compound; symmetry; system; experimental value; theory; V/N [Å³ per atom]
Co5AlSi4; P4/mmm; -; -; r²SCAN; 10.7
manganese monoxide; Cm; 6 GPa; MnO (Fm-3m) at ambient pressure: volume 10.99 Å³/atom (diffraction); r²SCAN; 12.3
Cr3Te4; R-3; -; -; GGA-PBEsol; 21.7
Sr2Au2PAs; P-6m2; +1.2% strain applied along the [11-20] axis; -; PBEsol+D3; 23.0
Rh3ReAs4; Pm; +1% equibiaxial strain in (001); -; PET-OMAD-S (machine-learned potential); 15.5
Ni2CuSn; F-43m; -; Ni2CuSn (Fm-3m): volume 13.05 Å³/atom (diffraction); GGA-PBEsol; 12.9
RbCdInCl6; P312; -; -; r²SCAN; 31.5
SrAg2AuGa4; I4/mmm; +3.6% uniaxial strain along [001]; -; GGA-PBEsol; 20.5
Cs2TeCl4Br2; I4/mmm; -; -; OFR2; 32.3
ZrTi3Se8; R-3m; -; -; rev-vdW-DF2; 23.3
yttrium hypocarbide; R-3m; -; volume 22.71 Å³/atom (diffraction); GGA-PBEsol; 22.3
yttrium orthoscandate; Pmn21; -; -; GGA-PBEsol; 11.4